Calculated properties

[r2SCAN+SOC] Ga₂La₃ (I4/mmm): formation energy = -0.5 eV atom⁻¹
[PET-OMat-S (machine-learned potential)] AlHfNb (Imma) (remark: doubtful: it relaxed to a cell whose proportions differ from the given one's by over 8%): volume = 19 A^3/atom
[r²SCAN] Ga₃AlY₄O₁₂ (P1̄): volume = 11 A^3/atom
[r²SCAN] delafossite silver aluminium oxide (R3̄m), -0.75% [11̄00] uniaxial strain: volume = 11 A^3/atom [measured: unstrained AgAlO2 (P63/mmc): volume 11.09 Å³/atom (diffraction)]
[BLYP] mercuric peroxide (Pa3̄): mean density of states in a window of roughly ±0.4 eV centred on EF = 0.318 states/eV per atom
[BEEF-vdW] Ge3Si3C2 (R3m): formation energy = 0.5 eV atom⁻¹
[r²SCAN] IrGe (Pnma): a-axis lattice constant = 5.562 Å, lattice parameter b = 3.597 Å, lattice parameter c = 6.260 Å, mass density = 14.05 g/cm³, average nearest-neighbour interatomic distance = 2.480 Å [measured: a = 5.6, b = 3.494, c = 6.287 Å (295 K, powder X-ray diffraction, on the paper's own axes)]
[r2SCAN+D3(BJ)+SOC] Mg₅S₃SeTe (Imm2), +6.75% [100]/[010] shear strain: elastic strain energy = 4.282 meV per atom, shear stress = 0.821 GPa